Simulation summary

Calculations on layered Li2MnO3 (-0.8% uniaxial strain along [010]) with DFT-LDA yield a theoretical direct gap E_g,dir of 1.500 eV. In experiments on unstrained Li2MnO3 (C2/m), the band gap is 2.17 eV (powder, diffuse reflectance).
With hybrid DFT (HSE06), we obtain for cubic NaLaHfTiO6 (F-43m, no. 216) a theoretical direct gap E_g,dir of 3.901 eV.
With HSE06@PBE, we obtain for MgGeN2 (P3m1) a theoretical direct gap E_g,dir of 1.471 eV. In experiments on MgGeN2 (Pna21), the band gap is 4.28 eV (film, optical transmittance).
Calculations on ZnSe with DFT-LDA yield a theoretical direct gap E_g,dir of 1.245 eV. Experimentally, ZnSe (F-43m) has a band gap of 2.58 eV (sphalerite, at Γ).
With SCAN, we obtain for PbHgI4 (P3m1) a theoretical direct gap E_g,dir of 1.679 eV.
With DFT (PBE), we obtain for tetragonal AgScSe2 (I41/amd, no. 141) a theoretical direct gap E_g,dir of 1.053 eV.
Calculations on CdZnS2 (P-3m1) with rev-vdW-DF2 yield a theoretical direct gap E_g,dir of 1.323 eV.
With PBE0, we obtain for tetragonal InGaAl2N4 (P-42m, no. 111) (+1% biaxial strain in the (001) plane) a theoretical direct gap E_g,dir of 3.805 eV.
With GW (G0W0@PBE), we obtain for orthorhombic SrTiO3 (Amm2, no. 38) (on the lattice of BaTiO3) a theoretical direct gap E_g,dir of 4.875 eV. Experimentally, unstrained SrTiO3 (cubic perovskite) has a smallest direct gap of 3.75 eV (298 K, Gamma-Gamma).
With DFT (r2SCAN), we obtain for hexagonal ordered K1.5Li1.5Bi (P-6m2, no. 187) a theoretical direct gap E_g,dir of 0.591 eV.
With PBE+D3, we obtain for corundum-type In2O3 (R-3c, no. 167) (-2.4% biaxial strain in the (0001) plane, other dimensions held) a theoretical direct gap E_g,dir of 1.460 eV. Experiment gives unstrained In2O3 (cubic, Ia-3) a band gap of 2.8 eV (direct).
Calculations on O3-NaCoO2 with B3LYP (remark: doubtful: the step to a band edge, which was taken from another method's bands, may not hold here) yield a theoretical direct gap E_g,dir of 4.366 eV.